Simulation summary

Zr₅Si₂Te₂ (Cmce) by r2SCAN -> computed band gap 0.00 eV
Gd₂CF₂ (P3̄m1) by HSE06 -> computed band gap 1.85 eV
ordered ZnTe₀.₂₅Se₀.₇₅ (P4̄3m) by HSE06 -> computed band gap 2.13 eV
SnS₂ (P2₁/c) by HSE06 -> computed band gap 2.50 eV; vs measured: SnS2 (berndtite, P-3m1): band gap = 2.1 eV
Cd₈Zn₂₃PtTe₃₂ (P4̄2m), spin-restricted by r²SCAN+rVV10 -> computed band gap 0.00 eV
EuI3 (Cmcm) by r²SCAN+rVV10 -> computed band gap 0.00 eV
Mg₈ScIr₇F₄₈ (R3̄) by r2SCAN -> computed band gap 0.00 eV
ZnHfN₂ (P3m1) by evGW0 -> computed band gap 3.50 eV
TlInS₂-III (P6₃/mmc) by G0W0 with spin-orbit coupling -> computed band gap 1.01 eV; vs measured: TlInS2 (monoclinic layered, C2/c): band gap = 2.23 eV (300 K, optical measurements)
Hg₂NiTeO₆ (R3̄) by HSE06 -> computed band gap 1.92 eV
Sr₃Al₂O₆ (P1) by an optimally tuned hybrid with spin-orbit coupling -> computed band gap 6.78 eV; vs measured: Sr3Al2O6 (Pa-3): band gap = 6.3 eV
GaSiTe (R3̄m) by HSE06 -> computed band gap 1.17 eV